Simulation summary

Task: estimate the derived from HSE06, and from the study of doping limits (r2SCAN+rVV10, against HSE06's band edges) result for ordered GaSb0.25As0.75 in P-43m.
Answer: doping-limit window width 2.20 eV

Task: estimate the r²SCAN result for the (0 0 1) surface plane of Ba2P3Pd7Zn in I-4m2.
Answer: surface energy per unit area 0.7 J/m^2

Q: What does r²SCAN give for cubic O3SrV?
A: The largest atomic magnetic moment is 0.82 μ_B, the μ0M is 0.21 T and the energy of the lowest non-ferromagnetic order relative to the ferromagnetic state is 4 meV per magnetic atom.

Task: estimate the r2SCAN+U result for K6MnF8 in Fm-3m.
Answer: formation enthalpy -3.0 eV atom⁻¹

Task: estimate the HSE result for chernovite-(Y) (AsO4Y).
Answer: theoretical min. direct gap 6.14 eV and theoretical electronic band gap Eg with SOC included 6.14 eV

Task: estimate the r²SCAN result for the (111) surface of Zr3Si2 in P4/mbm.
Answer: vacuum work function 4.0 eV

Task: estimate the G0W0 from r2SCAN (with r2SCAN's spin-orbit coupling added) result for GaMg2N4Sb in Pmn21.
Answer: theoretical min. direct gap (G0W0, incl. SOC) 3.01 eV and theoretical difference between the direct and fundamental band gaps (G0W0+SOC) 0.00 eV

Q: What does a search for surface states (r2SCAN+rVV10) give for Ag2GeTe4Zn in I-4 (face: (1 0 2)) (remark: a narrow gap among heavy atoms, without spin-orbit coupling)?
A: The theoretical portion of the bandgap spanned by surface states is 0.00 eV, the theoretical extent of occupied surface states into the band gap is 0.00 eV and the theoretical extension of empty surface states into the gap from the conduction band edge is 0.00 eV.

Task: estimate the r²SCAN result for the (0 0 1) surface plane of Ba11In6O3 in I4/mcm.
Answer: surface energy per unit area 0.5 J/m^2

Task: estimate the r2SCAN+rVV10 result for N2Y3 in R-3m.
Answer: exfoliation energy (E_exf) 145.7 meV Å⁻² and exfoliation energy E_exf (dispersion term omitted) 129.10 meV Å⁻²

Task: estimate the r²SCAN result for BaO5Ti2 in Cmce.
Answer: B0 102 GPa

Q: What does r²SCAN give for Bi23Se24TcTe24 in Cm?
A: The ρ is 6.69 g/cm3, the energy relative to the most stable decomposition products is 70 meV atom⁻¹ and the E_coh is 2.67 eV atom⁻¹.

Task: estimate the r²SCAN result for Sc2NbC2 in C2/c.
Answer: surface energy γ of the lowest-energy face in its most stable termination at the carbon-rich limit 1.61 J/m^2 and work function of the most stable termination of the lowest-energy surface in the C-rich limit 3.27 eV

Task: estimate the r²SCAN result for the (1 0 1) surface plane of NiSiY in Pnma (no spin).
Answer: vacuum work function 2.8 eV

Q: What does r2SCAN+rVV10 give for chalcopyrite CdGeAs2 in I-42d?
A: The ρ is 5.58 g/cm3, the energy relative to the most stable decomposition products is -15 meV atom⁻¹ and the E_coh is 3.01 eV atom⁻¹.
In experiments on it, the density is 5.6 g/cm³ (crystalline state).

Q: What does r²SCAN give for Nb4O12Sr3 in Im-3?
A: The magnetization M is 0.0 Bohr magnetons per atom.

Task: estimate the HSE result for Zn2(PO4)(OH) in P-1.
Answer: theoretical Eg 5.4 eV

Q: What does r2SCAN+rVV10 give for BiCa2 in I4/mmm?
A: The degree of elongation of the equilibrium particle shape is 1, the ECS flatness is 1.1, the Wulff area fraction of the main facet family is 30 %, the average surface energy γ_avg of the Wulff particle is 0.69 J/m^2, the nanoparticle formation energy (size 5 nm) is -0.757 eV atom⁻¹ and the sphericity of the Wulff shape is 0.93.

Task: estimate the RPBE result for the (1 0 0) surface plane of AsPdS in P213.
Answer: vacuum work function 4.9 eV

Task: estimate the PBE0 result for Al2Lu4O9 in P21/c.
Answer: theoretical Eg 6.5 eV

Q: What does r2SCAN+rVV10 give for BaHg2Bi in Fm-3m?
A: The ρ is 10.21 g/cm3, the energy relative to the most stable decomposition products is 31 meV atom⁻¹, the E_coh is 2.14 eV atom⁻¹ and the DOS(EF) is 0.64 per eV per atom.

Task: estimate the r²SCAN result for the (1 1 1) surface plane of Hg2O7Ru2 in Fd-3m.
Answer: surface energy per unit area 1.0 J/m^2

Task: estimate the r2SCAN+rVV10 result for HgIn2Se4 in I-4.
Answer: mean atomic volume 29 Å3/atom
When it is measured, the volume is 28.00 Å³/atom (diffraction).

Task: estimate the the study of doping limits (r2SCAN+rVV10, against HSE06's band edges) result for Ag5Ba2LaSe6 in C2/m.
Answer: depth of the n-type pinning level below the bottom of the conduction band 0.721 eV

Task: estimate the r2SCAN+rVV10 result for BaSe2S in P-421m.
Answer: ρ 4.96 g/cm3, energy relative to the most stable decomposition products 52 meV atom⁻¹ and E_coh 3.91 eV atom⁻¹

Q: What does HSE give for CoCs3N6O12 in Fm-3?
A: The theoretical min. direct gap is 4.57 eV and the theoretical electronic band gap Eg with SOC included is 4.54 eV.

Task: estimate the RPBE result for the (0001) surface plane of CoRe3 in P63/mmc.
Answer: RPBE-calculated adsorption energy E_ads for COOH -1.20 eV, RPBE-calculated adsorption energy E_ads for HCOO -1.63 eV and ΔE_COOH* − ΔE_HCOO* calculated with RPBE 0.429 eV

Task: estimate the r²SCAN result for YZn8Ti7F48 in R-3 (remark: the magnetic order is undecided).
Answer: magnetization M 0.0 Bohr magnetons per atom

Task: estimate the HSE result for CuGeInSe4 in I-4.
Answer: theoretical Eg 1.7 eV
As measured, CuGeInSe4 (tetragonal) has a band gap of 1.23 eV.

Q: What does HSE06 with spin-orbit coupling give for As2Bi4S3 in C2/m?
A: The theoretical Eg is 0.0 eV.

Q: What does HSE give for Sr2GdRuO6 in P21/c?
A: The theoretical min. direct gap is 2.36 eV and the theoretical electronic band gap Eg with SOC included is 2.35 eV.

Task: estimate the r2SCAN+U result for FeO8W2Y in P-1.
Answer: mean atomic volume 12 Å3/atom